Calculated properties

Compound  Space group  Theory  Volume per atom [Å^3/atom]  experimental value
Tb₂Ni₂Al  Immm, No. 71  r2SCAN meta-GGA  18.6  -
Gd₆PdGa₃  C2/m, No. 12  r2SCAN meta-GGA  25.2  -
ordered K₁.₅Na₀.₅LiBO₃  C2, No. 5  DFT (PBE)  13.6  -
Cs₂SrBr₂Cl₂  I4/mmm, No. 139  r²SCAN+rVV10  40.2  -
Ni₂FeTaO₆  R3, No. 146  r²SCAN+rVV10  10.3  -
Pb₂InBr₄Cl  I4/mcm, No. 140  r²SCAN+rVV10  29.7  -
Pt₈In₂P  P4/mmm, No. 123  r2SCAN meta-GGA  15.9  -
Li₃Mn₂SnP  P4mm, No. 99  r2SCAN meta-GGA  16.9  -
WCrB₂  Amm2, No. 38  r2SCAN meta-GGA  9.5  -
Be₃HCl₅  Cc, No. 9  r²SCAN+rVV10  21.1  -
LiGaGe  P6₃mc, No. 186  DFT (PBE)  17.7  volume 17.07 Å³/atom (diffraction)
Mn₂Ni₃Pt₃  R3̄m, No. 166  r2SCAN meta-GGA  13.3  -
Mn(SeH)₂  Fdd2, No. 43  r²SCAN+rVV10  19.5  -
Th₂CBiN  Cmme, No. 67  r2SCAN meta-GGA  23.9  -
PtIrF₈  C2, No. 5  DFT (PBE)  13.8  -
MnAlBr₅  C2/c, No. 15  r²SCAN+U+rVV10  31.1  -